DFT results

- cubic LuRh3B (#221): r2SCAN compression modulus 204 GPa
- hexagonal EuHgPb (#186): r2SCAN compression modulus 43 GPa
- OsB2 (R-3m): r2SCAN compression modulus 340 GPa [experiment: OsB2 (Pmmn): bulk modulus = 343 GPa (equation of state)]
- hexagonal Zr6SnBAs (#174): r2SCAN compression modulus 130 GPa
- orthorhombic Lu7Ni2Te2 (#44): r2SCAN compression modulus 69 GPa
- tetragonal ordered Ba0.45Sr0.55O (#123): r2SCAN compression modulus 82 GPa
- orthorhombic EuCr2B6 (#71): r2SCAN compression modulus 211 GPa
- orthorhombic Mg2Ag (#62): PBE compression modulus 51 GPa
- cubic NaVReO6 (#216): PBE compression modulus 181 GPa
- trigonal RbB2O3F (#143): r2SCAN compression modulus 53 GPa
- Cu3VSe4 (P-43m): r2SCAN+rVV10 compression modulus 43 GPa
- Ho2ReIrB4 (Pmn21): PBE compression modulus 205 GPa